revPBE+D3 gives ZrSiS [P4/nmm] a compression modulus of 145 GPa. In the lab, ZrSiS (P4/nmm) shows a bulk modulus of 141 GPa (tetragonal PbFCl-type, high-pressure synchrotron XRD).

RPA predicts that L12 Mn3Ir [Pm-3m] (on the r2SCAN structure) has a cohesive energy E_coh of 4.00 eV per atom.

RPBE gives B2 CsBr a clamped-ion dielectric permittivity ε(∞) of 2.65. In the lab, it shows an electronic permittivity of 2.78 (square of refractive index).

vdW-DF-cx predicts that cubic LaH₂ has a formation enthalpy of -0.66 eV per atom. As measured, LaH2 (Fm-3m) has a formation enthalpy of -49.6 kcal/mol (from dissociation pressures).

PBE0 gives CoP₃ skutterudite an a-axis lattice constant of 7.655 Å. Experiment gives CoP3 (Im-3) a = 7.707 Å.

PBE0 gives rhombohedral Sb2Te3 [R-3m] a computed band gap of 1.24 eV. As measured, it has a band gap of 0.28 eV.

PET-OMATPES (a learned potential that was trained on r2SCAN), at its own relaxed structure and not DFT's gives HgCl₂ [#62] a volume of 28.4 Å^3/atom. As measured, it has a volume of 27.37 Å³/atom (diffraction).

optB86b-vdW predicts that fcc Al has a volume of 16.4 Å^3/atom. When it is measured, the volume is 16.41 Å³/atom (diffraction).